Calculated properties

Formula  Space group  experiment  Theory  Remark  Result
CuK4Cl3  #221  -  r2SCAN+rVV10  -  atomic volume 31.6 Å^3/atom
Li2CN2  I4/mmm  -  G0W0@r2SCAN  -  computed G0W0+SOC direct band gap 6.39 eV; lowest direct bandgap relative to the fundamental bandgap (one-shot GW with spin-orbit interaction) 0.00 eV
SnTiZr  #194  -  r²SCAN  -  net magnetization 0.00 Bohr magnetons per atom
wurtzite CuCl  P63mc  CuCl (F-43m): optical gap = 3.2 eV (Z3 exciton absorption)  r²SCAN  -  computed band gap 1.01 eV
Tl4OHCl3  #1  -  r²SCAN  -  net magnetization 0.00 Bohr magnetons per atom
VNaO2F2  #4  -  an independent-particle absorption spectrum (r2SCAN, shifted to HSE06's gap)  by direct transitions alone, 0.59 eV above the indirect gap  E(α = 1 μm⁻¹) 4.45 eV
Na5H5O4  #8  -  r²SCAN  -  crystallographic density Dx 2.10 g cm⁻³; atomisation energy per atom 3.27 eV/atom
TaScMg2O6  #2  -  r2SCAN+rVV10  -  net magnetization 0.00 Bohr magnetons per atom